Calculated properties

NbAsS5 [No. 2]; r²SCAN+rVV10; volume 23.0 Å³/atom
LiAg2F6 [C2/c]; HSEsol; volume 12.5 Å³/atom
NaPdZn [No. 63]; r2SCAN; volume 17.4 Å³/atom
K3Sr5Nb4V4O24 [No. 5]; r2SCAN; volume 12.2 Å³/atom
In2TaO5 [I4/m]; r2SCAN; volume 14.4 Å³/atom
Ca5MgFe4(CO2)2(CO3)12 [No. 2]; r²SCAN+U; volume 11.8 Å³/atom
Li5SbSe [No. 109]; r2SCAN; volume 18.0 Å³/atom
lutetium oxide [No. 167]; r2SCAN; volume 13.6 Å³/atom [observed: Lu2O3 (I213): volume 13.94 Å³/atom (diffraction)]
TiTaN3 [No. 194]; r2SCAN; volume 13.6 Å³/atom
La2ZnNiS5 [Ima2]; r²SCAN+rVV10; volume 21.7 Å³/atom
Sb2SiTe5 [No. 1]; r²SCAN+rVV10; volume 32.1 Å³/atom
chromium(II) sulfide [No. 14]; HSE06; volume 17.4 Å³/atom [observed: CrS (P63/mmc): volume 14.81 Å³/atom (diffraction)]
Ac2NI3 [No. 60]; vdW-DF-cx; volume 34.2 Å³/atom
MnNb2N3 [No. 193]; r2SCAN; volume 10.5 Å³/atom
Be5SiP2 [No. 119]; r²SCAN+rVV10; volume 12.8 Å³/atom
MgMnN2 [Pnma]; r2SCAN; volume 10.7 Å³/atom
CuRu2OI6 [Cm]; r²SCAN+rVV10; volume 29.9 Å³/atom
SrInO2(NO2) [No. 14]; r2SCAN; volume 13.9 Å³/atom
Fe5B2Sb [I4/mcm]; r2SCAN; volume 11.6 Å³/atom
ScIn4N5 [No. 156]; r2SCAN; volume 15.3 Å³/atom
ZnScNb2N5 [Pnma]; r2SCAN; volume 12.0 Å³/atom
Ta5W2Fe6 [No. 166]; r2SCAN; volume 14.5 Å³/atom
AlMo5O9 [No. 147]; r²SCAN+U; volume 11.4 Å³/atom
GaAl3O6 [No. 7]; r2SCAN; volume 8.8 Å³/atom
AuRhGe2S6 [No. 7]; r²SCAN+rVV10; volume 20.9 Å³/atom
Bi2ZrO5 [No. 77]; r²SCAN+rVV10; volume 15.1 Å³/atom
CuGaGeP3 [No. 1]; r²SCAN+rVV10; volume 18.6 Å³/atom
MgSi2Se5 [No. 1]; r²SCAN+rVV10; volume 25.5 Å³/atom
Co12Ni10PtB6 [Fm-3m]; r2SCAN; volume 9.8 Å³/atom
Sc3In2N5 [P4/nmm]; r2SCAN; volume 11.9 Å³/atom
Na4Ni2O3 [No. 25]; r2SCAN; volume 14.2 Å³/atom
Ca4AuSb3 [No. 11]; r2SCAN; volume 29.7 Å³/atom